Simulation summary

crystal, space group, method, result, experiment
monoclinic CdC₄N₂H₁₄Cl₄, No. 14, r2SCAN+D4, volume 10.8 Å³/atom, "volume = 10.86 Å³/atom (293 K, diffraction)"
orthorhombic Ca₂CuSi₃, No. 69, r2SCAN, formation energy -0.57 eV/atom, -